r²SCAN run on CdZnSSe (space group R3m), uniaxial [0001] strain of -3% finished: V/N = 23.7 Å³/atom
PET-OMat-S (machine-learned potential) run on Ba2Zn4Al2SiGe (space group Amm2) finished: V/N = 22.3 Å³/atom
r2SCAN+rVV10 run on LaAgMo2O8 (space group I-4), +3% biaxial strain in the (001) plane finished: V/N = 14.1 Å³/atom
optB86b-vdW run on MgZrAuAg (space group F-43m) finished: V/N = 18.6 Å³/atom
r2SCAN+rVV10 run on Ru-Ni-Al compound Ru2NiAl3 (space group P4/mmm) finished: V/N = 12.7 Å³/atom
GGA-PBEsol run on zirconium titanium vanadium carbide (Zr3TiV2C6) (space group P3m1) finished: V/N = 10.9 Å³/atom
GGA-PBEsol run on In3Ga3As2Bi4 (space group Pmm2) finished: V/N = 31.4 Å³/atom
rMS-RPBEl run on C49 TiSi2 (space group Cmcm) finished: V/N = 14.3 Å³/atom; vs lab value: TiSi2 (Fddd): volume = 14.14 Å³/atom (diffraction)
r²SCAN run on In3AlAs4 (space group R3m) finished: V/N = 27.0 Å³/atom
r²SCAN run on SiC (space group I212121), at 5 GPa finished: V/N = 10.7 Å³/atom; vs lab value: SiC (24-layer polytype, R3m) at ambient pressure: volume = 10.37 Å³/atom (diffraction)
MS-PBEl run on Al3AsSb2 (space group P3m1) finished: V/N = 27.8 Å³/atom
r2SCAN+SOC run on lanthanum scandium indium telluride (LaSc2In3Te6) (space group Cm) finished: V/N = 33.6 Å³/atom
PET-OMat-S (machine-learned potential) run on Hf-Co-Mg compound Hf4CoMg (space group P4/mmm) finished: V/N = 20.3 Å³/atom
optB88-vdW run on hafnium titanium germanide (HfTiGe2) (space group R-3m) finished: V/N = 18.9 Å³/atom
rVV10 run on ZrPtSSe3 (space group Pm) finished: V/N = 23.1 Å³/atom
PET-MAD-S 1.6 (machine-learned potential) run on Ba-Mg-Au-In compound BaMgAu2In2 (space group P-3m1) finished: V/N = 25.5 Å³/atom